Benchmark for Sr3Cu2Sc2O5S2 (I4/mmm)

Band gap
- expt.: 3.1 eV (optical gap, at an unstated temperature)
- calculated, DFT (LDA): 2.00 eV
- calculated, PBEsol with its own U and V, on the r2SCAN structure: 1.66 eV
- calculated, hybrid DFT (HSE06): 3.10 eV
- calculated, SCAN: 2.22 eV
- calculated, PBE0: 3.75 eV
- calculated, PBEsol with ACBN0's U's, on the r2SCAN structure: 2.40 eV
- calculated, vdW-DF2: 1.44 eV
- calculated, r2SCANh, on the r2SCAN structure: 3.02 eV
- calculated, DFT (PBEsol): 1.84 eV
- calculated, DFT (PBE): 1.66 eV
- calculated, TASK: 3.12 eV
- calculated, r2SCAN+D4: 2.33 eV
- calculated, PBEsol-1/2, on the r2SCAN structure: 3.00 eV
- calculated, DFT (r2SCAN): 2.26 eV

Lattice constant a
- expt.: 4.07 Å (powder X-ray diffraction)
- calculated, SCAN: 4.056 Å
- calculated, DFT (LDA): 4.003 Å
- calculated, PBE0: 4.066 Å
- calculated, DFT (PBEsol): 4.041 Å
- calculated, LAK: 4.098 Å
- calculated, DFT (PBE): 4.09 Å
- calculated, optB86b-vdW: 4.07 Å
- calculated, rVV10: 4.105 Å
- calculated, r2SCAN+D3: 4.054 Å
- calculated, DFT (r2SCAN): 4.068 Å
- calculated, BEEF-vdW: 4.109 Å
- calculated, r2SCAN0: 4.057 Å
- calculated, hybrid DFT (HSE06): 4.066 Å
- calculated, RPBE: 4.128 Å

Volume
- expt.: 15.42 Å³/atom (diffraction)
- calculated, DFT (LDA): 14.43 Å³/atom
- calculated, MACE-MPA-0+D3(BJ) (machine-learned potential): 15.17 Å³/atom
- calculated, DFT (r2SCAN): 15.33 Å³/atom
- calculated, revPBE+D3: 14.98 Å³/atom
- calculated, PBE0: 15.37 Å³/atom
- calculated, DFT (PBE): 15.64 Å³/atom
- calculated, r2SCAN+D4: 15.18 Å³/atom
- calculated, optB86b-vdW: 15.22 Å³/atom
- calculated, DFT (PBEsol): 14.93 Å³/atom
- calculated, B3LYP: 15.98 Å³/atom
- calculated, RPBE: 16.22 Å³/atom
- calculated, hybrid DFT (HSE06): 15.38 Å³/atom
- calculated, r2SCANh: 15.29 Å³/atom
- calculated, rVV10: 15.75 Å³/atom

Lattice constant c
- expt.: 26.02 Å (powder X-ray diffraction)
- expt.: 25.985 Å (diffraction)
- calculated, DFT (PBE): 26.18 Å
- calculated, PBE0: 26.03 Å
- calculated, r2SCANh: 25.92 Å
- calculated, revPBE: 26.52 Å
- calculated, r2SCAN+D3: 25.69 Å
- calculated, BLYP: 26.83 Å
- calculated, vdW-DF2: 26.89 Å
- calculated, DFT (r2SCAN): 25.92 Å
- calculated, r2SCAN+D4: 25.8 Å
- calculated, DFT (LDA): 25.22 Å
- calculated, rev-vdW-DF2: 25.78 Å
- calculated, hybrid DFT (HSE06): 26.04 Å
- calculated, revTPSS: 25.77 Å
- calculated, DFT (PBEsol): 25.6 Å